Computed values

Task: estimate the HSE06 result for NbRuRhPt (Pmmm).
Answer: ΔEf -0.67 eV per atom

Task: estimate the r²SCAN result for Al3NPAs (P3m1) (biaxial ε∥ = +0.5%, (11-20) plane).
Answer: atomic volume 17.7 Å3/atom

Task: estimate the r²SCAN result for TiCo5S6 (P-31m) (remark: doubtful: the cell and its end members may not have kept one structure).
Answer: E_mix (ref. TiS and CoS, both P63/mmc) 23.24 meV atom⁻¹

Task: estimate the r²SCAN result for InGaN2 (R-3m) (at p = 3 GPa).
Answer: cell length a 3.128 Å, lattice parameter c 15.41 Å, calculated density 8.108 g/cc, average nearest-neighbor distance 2.183 Å, shortest center-to-vertex distance in the In coordination polyhedron 2.288 Å and maximum distance from In to its first-shell neighbors 2.288 Å

Q: What does OFR2 give for YV2Ge2 (I4/mmm)?
A: The ΔEf is -0.59 eV per atom.

Task: estimate the r2SCAN+rVV10 result for Fe5Rh (C2/m) (remark: doubtful: it includes the strain energy of another functional's geometry).
Answer: ΔEf -0.11 eV per atom

Q: What does HSE06 give for Zn4S3Se (P-4m2) (remark: without LO-TO splitting)?
A: The ω_max(Γ) is 329 cm^-1.

Task: estimate the r²SCAN result for bismuth dioxide (C2/c) (-2.4% axial strain in the [100] direction).
Answer: atomic volume 14.1 Å3/atom
In the lab, unstrained BiO2 (C2/c) shows a volume of 13.98 Å³/atom (diffraction).

Task: estimate the r²SCAN result for In2Ga4AlN7 (Imm2).
Answer: average electron effective mass 0.16 m0

Task: estimate the r²SCAN result for Cd3HgZn2Te6 (P3m1) (at p = 0.5 GPa) (remark: without LO-TO splitting).
Answer: ω_max(Γ) 190 cm^-1

Task: estimate the HSE06 result for MgTi2O5 (Cmcm) (on the lattice of MgCr2O5).
Answer: computed lowest direct bandgap 4.534 eV
As measured, unstrained MgTi2O5 (Cmcm) has a band gap of 3.6 eV (298 K).

Q: What does HSE06 give for ZnCd2SSe2 (P3m1) (remark: doubtful)?
A: The computed Eg is 0.35 eV.